Sn<sub>4</sub>GeSi<sub>3</sub> (P3m1), external pressure of 1 GPa by PBEsol => volume 26.5 Å3/atom
Cd<sub>6</sub>STe<sub>5</sub> (P3m1) by r2SCAN => volume 33.6 Å3/atom
stannite Cu2ZnSiTe4 (I-42m), +3% biaxial strain in the (110) plane by r2SCAN => volume 27.7 Å3/atom
L21 MnPd<sub>2</sub>In, (001) biaxial strain, ε = +2% by r2SCAN => volume 16.3 Å3/atom
spinel MgTi<sub>2</sub>O<sub>4</sub>, (111) biaxial strain, ε = -2.4% by PET-OMat-S (machine-learned potential) => volume 10.9 Å3/atom
barium copper phosphide BaCu<sub>2</sub>P<sub>2</sub> (I4/mmm) by PBEsol => volume 18.4 Å3/atom
NiAu2 (C2/m), at 16 GPa by r2SCAN (remark: doubtful) => volume 14.1 Å3/atom
SbS<sub>2</sub> (C2/m) by MACE-MPA-0+D3(BJ) (machine-learned potential) => volume 24.8 Å3/atom
CO<sub>2</sub> (P4<sub>2</sub>/mnm), external pressure of 1.5 GPa by LDA => volume 11.2 Å3/atom; vs experiment: CO2 (Pa-3) at ambient pressure: volume = 14.82 Å³/atom (150 K, diffraction)
Ag<sub>2</sub>ZnBr<sub>2</sub>I<sub>2</sub> (P1) by HSE06 => volume 34.4 Å3/atom
samarium nickel ruthenium germanide SmNiRuGe<sub>2</sub> (I-4m2), external pressure of 3 GPa by r2SCAN => volume 17.1 Å3/atom
Co-Ni-Cu compound Co<sub>3</sub>Ni<sub>2</sub>Cu (C2/m) by EAM (force field) => volume 11.2 Å3/atom
CsH<sub>5</sub>P<sub>2</sub>O<sub>8</sub> (P-1), (100) biaxial strain, ε = -1.5% by r2SCAN => volume 11.9 Å3/atom; vs experiment: unstrained CsH5P2O8 (P-1): volume = 12.22 Å³/atom (diffraction)
magnesium zinc molybdenum oxide MgZnMo<sub>2</sub>O<sub>8</sub> (P2) by r2SCAN => volume 10.9 Å3/atom
Mg2SiGeO6 (P1), -0.75% uniaxial strain along [001] by PBEsol (remark: doubtful: it relaxed to a cell whose proportions differ from the given one's by over 8%) => volume 10.8 Å3/atom
Ga5Al3As8 (Cm), at 8 GPa by r2SCAN => volume 20.9 Å3/atom